First-principles data

Li₂CrO₄ (dilithium chromate) (#148) | r²SCAN | atomic volume 12.4 Å³/atom [expt.: volume = 12.68 Å³/atom (diffraction)]
Br₆HfNaRb (#163) | r²SCAN+rVV10 shifted to the HSE06 gap | direct optical absorption onset E_onset at 1 μm⁻¹ 4.74 eV | calculated E_onset − Eg 0.04 eV | direct optical absorption onset E_onset at 10 μm⁻¹ 4.82 eV | direct-transition absorption coefficient α(589 nm) 0.00 per μm | limiting efficiency of a 0.5-micrometre-thick solar cell based on the direct absorption spectrum 0.0 %
BrFeO₂Sb (#4) | HSE06 | max abs(m) in Fe atomic spheres 3.44 μB
scheelite-type silver(I) perrhenate | r²SCAN | electron effective mass m* 1.30 mₑ
KSnCl3 (Pnma) | r²SCAN+rVV10 | minimum Sn–Cl interatomic distance 2.49 angstrom | minimum K–Cl interatomic distance 3.16 angstrom
C9H25IN3NaO (C2/m) | r²SCAN+rVV10 | average Bader volume per Na atom 9.2 Å3 | average Bader volume per C atom 8.4 Å3 | average Bader volume per O atom 21.4 Å3 | average Bader volume per N atom 11.0 Å3 | average Bader volume per H atom 6.6 Å3 | average Bader volume per I atom 52.8 Å3
Cu₃F₁₂PdTl₂ (#5) | r²SCAN+U | minimum Cu–F interatomic distance 1.90 angstrom | minimum Pd–F interatomic distance 1.92 angstrom | minimum Tl–F interatomic distance 2.77 angstrom
CuInS2 (P3m1) | r²SCAN | Cu 3d PDOS at EF (states/eV/Cu atom) 0.17 | In 5s PDOS at EF (states/eV/In atom) 0.026 | In 5p PDOS at EF (states/eV/In atom) 0.009 | S 3p PDOS at EF (states/eV/S atom) 0.089
Ag₈SnZn₂ (#12), Sn-119 Mossbauer data | r²SCAN | δ(Sn) relative to CaSnO₃ or SnO₂ 2.01 mm/s | Mössbauer quadrupole splitting of tin -0.71 mm/s | electric field gradient Vzz at Sn 8.60 ×10²¹ V/m² | Sn quadrupolar asymmetry parameter ηQ 0.12
As₃Ca₂Ni₄Pt (#115) | r²SCAN | atomic volume 16.1 Å³/atom
AlMn₃Ti₄ (#123) | r²SCAN | optical dielectric constant (real part, 633 nm) 9.6 | dielectric loss factor ε″ at 633 nm wavelength 26
CaGeS₂ (#31) | r²SCAN shifted to the HSE06 gap | n (E ∥ a, λ = 589 nm) 3.89 | real part of the refractive index for E ∥ b at 589 nm 3.12 | real part of the refractive index for E ∥ c at 589 nm 3.11
apatite-type barium arsenate chloride | r²SCAN | electron effective mass m* 0.47 mₑ
Ta3WSe2S6 (Imm2) | r²SCAN+rVV10 | electric field gradient Vzz at W -15.8 ×10²¹ V/m² | W quadrupolar asymmetry parameter ηQ 0.18 | electric field gradient Vzz at Se -4.87 ×10²¹ V/m² | Se quadrupolar asymmetry parameter ηQ 0.38
GeInPd₄ (#62) | r²SCAN | Pd 4d PDOS at EF (states/eV/Pd atom) 0.23 | In 5s PDOS at EF (states/eV/In atom) 0.10 | In 5p PDOS at EF (states/eV/In atom) 0.36 | Ge 4s PDOS at EF (states/eV/Ge atom) 0.096 | Ge 4p PDOS at EF (states/eV/Ge atom) 0.41
F₁₉O₅V₆ (#1) | r²SCAN+U+rVV10 | ΔEf -2.73 eV/atom
Y11Mg9Co4 (Cmmm) | r²SCAN | magnetization M 0.00 μB/atom
Ga₂S₃ (digallium trisulfide) (#109) | HSE06 | calculated energy gap 3.75 eV [expt.: Ga2S3 (monoclinic, Cc): band gap = 3.05 eV (single crystal, 300 K, thermoreflectance)]
GaRh₆V₃ (#11) | r²SCAN | ΔEf -0.47 eV/atom
C₂₀H₁₆O₂ (#2) | r²SCAN+rVV10 | electron effective mass m* 17.00 mₑ
Ba2PdSi3 (Fmmm) | r²SCAN | calculated energy gap 0.00 eV
Al₂H₈KNa (#166) | r²SCAN shifted to the HSE06 gap | direct optical absorption onset E_onset at 1 μm⁻¹ 6.37 eV | calculated E_onset − Eg 0.43 eV | direct optical absorption onset E_onset at 10 μm⁻¹ 6.57 eV | direct-transition absorption coefficient α(589 nm) 0.00 per μm | limiting efficiency of a 0.5-micrometre-thick solar cell based on the direct absorption spectrum 0.0 %
SrPtZnSi2 (I-4m2) | r²SCAN | ΔEf -0.66 eV/atom
BiPRb₂Sn₂ (#156) | r²SCAN+rVV10 | DOS at the Fermi level 0.033 per eV per atom